SrMo3O6(PO4)2 (P21/m): calculated and measured properties

### Volume
| source | value | notes |
|---|---|---|
| r²SCAN+U | 13.25 Å³/atom | calculated |
| experiment | 13.07 Å³/atom | diffraction |